Computed values

formula	symmetry	case	measured	theory	remark	result
Y2MnCoO6 (yttrium manganese cobalt oxide)	#187	(11-20) biaxial strain, ε_∥ = +2%, ε_⊥ = 0	-	r²SCAN	not the ground state	magnetic moment per atom 0.77 μB/atom
MgZn3O4	Amm2	-	-	GGA-PBEsol	doubtful	average ε_∞ 4.212; directionally averaged long-wavelength refractive index 2.052
WMoS2Se2	Cm	+0.8% uniaxial strain along [010]	WMoS2Se2 (alloy, P63/mmc): optical gap = 1.74 eV (nanostructure, UV-Vis absorbance)	PBE+D3(BJ)	-	calculated band-gap energy 0.74 eV
LaAlO3 (lanthanum aluminum oxide)	#156	-	LaAlO3 (R-3c): band gap = 5.6 eV (single crystal, optical measurement)	mBJ	-	calculated E_g^dir 4.397 eV
ZrNb5N6 (zirconium niobium nitride)	#65	pressure: 6 GPa	-	PET-MAD-S 1.6 (machine-learned potential)	-	cell volume per atom 10.8 A^3/atom
B2 InY	Pm-3m	-	-	PET-MAD-S 1.6 (machine-learned potential)	without LO-TO splitting	maximum zone-center phonon frequency (no LO-TO splitting) 125 1/cm
TiNbGe4 (titanium niobium germanide)	#22	-	-	GGA-PBE	-	calculated band-gap energy 0.00 eV
rock-salt AgCl	-	(111) in-plane biaxial strain of +1.6%	-	GGA-PBEsol	doubtful	m_h* (harmonic average over directions) 0.618 m₀